Simulation summary

SrO$_{2}$ (strontium dioxide) (I4/mmm, #139) by a learned potential, on slabs that it relaxed and DFT didn't => mean surface energy γ of the equilibrium morphology (slabs relaxed by ML force field, not by DFT) 0.53 J m⁻², relative area of the predominant {hkl} family on the equilibrium crystal shape (ECS), from MLIP-optimized slabs without DFT reoptimization 51 %, Wulff shape flatness (MLIP-relaxed slabs, no DFT relaxation) 1.92, elongation of the Wulff polyhedron based on surface slabs relaxed by a machine-learned force field instead of DFT 1, Wulff shape sphericity (MLIP-relaxed slabs, no DFT relaxation) 0.77
Li$_{2}$H$_{3}$IO$_{6}$ (Cm, #8) by HSE => calculated band gap 4.52 eV
IrSiSe$_{3}$ (R$\bar{3}$, #148) by rev-vdW-DF2 => formation energy from the elements -0.30 eV/atom
Sc$_{2}$Hf$_{3}$Co$_{3}$Cu$_{2}$Ge$_{2}$Sb$_{3}$ (R3m, #160) by r2SCANh => atomic volume 17.8 Å3/atom
ReGeSb (P4/nmm) by GGA-PBEsol => magnetic moment per atom 0.00 μ_B/atom
Ni4As3P2 (P-6m2) by r²SCAN => bulk modulus B$_{0}$ 144 GPa
titanium mercury carbide Ti$_{4}$Hg$_{4}$C$_{3}$ (P$\bar{3}$m1, #164), spin-unpolarized by r²SCAN => atomic volume 15.1 Å3/atom
Cu2MgSnTe4 (I-4) by a fit to the RPA's screening (on r2SCAN's bands) => screening parameter μ 1.13 Å⁻¹
actinium palladium thorium telluride Ac$_{4}$Pd$_{2}$ThTe$_{8}$ (I$\bar{4}$, #82) by r2SCAN+rVV10 => G 25 GPa, Young modulus 66 GPa
LiPb$_{3}$SiSe$_{4}$I$_{3}$ (P6$_{3}$, #173) by HSE => atomic volume 31.8 Å3/atom
CsRbSn$_{2}$I$_{5}$Br (Pmc2$_{1}$, #26) by r2SCAN+rVV10 => formation energy from the elements -1.08 eV/atom
MoO$_{3}$ (molybdic anhydride) (I4$_{1}$/a, #88) by r²SCAN => formation energy from the elements -2.00 eV/atom [expt.: MoO3 (orthorhombic MoO3 type, Pnma): formation enthalpy = -180.3 kcal/mol (298 K)]
Li2CrO4 (R-3) by r²SCAN => atomic volume 12.4 Å3/atom [expt.: volume = 12.68 Å³/atom (diffraction)]
CdZnSeS (R3m, #160) by r²SCAN => bulk modulus B$_{0}$ 60 GPa
cubic GeTe (Fm-3m) by HSE => calculated band gap 0.54 eV [expt.: GeTe (R3m): optical gap = 0.8 eV (crystalline, approximate absorption edge, probably Burstein-shifted above the true gap)]
Cu$_{2}$BeSiTeSe$_{3}$ (Pc, #7), carriers: holes by HSE06 with spin-orbit coupling where it matters, averaged at 300 K, over all directions => direction-averaged hole mass from HSE06 0.48 m0
ZrGe2 (Cmcm), (131) surface by r²SCAN => E$_{vac}$ − E$_{F}$ 4.30 eV
Ge$_{2}$Sb (C2/m, #12) by r²SCAN => mass density 5.32 g/cm3, ΔE vs. competing phases 62 meV/atom, atomisation energy per atom 3.37 eV/atom
sodium dysprosium rhenium oxide Na$_{2}$DyReO$_{6}$ (P2$_{1}$/c, #14), ion: H, by: interstitial, directions: 3 by a search for hops corrected in HSE06 (with a learned potential, which alone relaxed some or all structures) => 3D migration barrier of interstitial H (HSE06) 0.50 eV
silver tantalum oxide Ag$_{15}$Ta$_{14}$O$_{42}$ (P$\bar{1}$, #2) by r²SCAN => formation energy from the elements -2.14 eV/atom
europium gallium oxide Eu$_{3}$GaO (P2$_{1}$/m, #11) by r²SCAN => G 25 GPa, Young modulus 63 GPa
Ni4GeSi3 (Pm), (011) surface, slab: large by BEEF-vdW, on RPBE's structures => adsorption energy ΔE_Cl calculated with the BEEF-vdW functional -1.46 eV, OH adsorption energy (BEEF-vdW) -1.30 eV, ΔΔE_ads(Cl − OH) from DFT with BEEF-vdW -0.16 eV
rhenium cobalt boride ReCoB (Pnma, #62), (011) surface plane, spin-unpolarized by r²SCAN => E$_{vac}$ − E$_{F}$ 5.20 eV
VMnP (Pnma), (112) surface by r2SCAN+rVV10 => E$_{vac}$ − E$_{F}$ 4.27 eV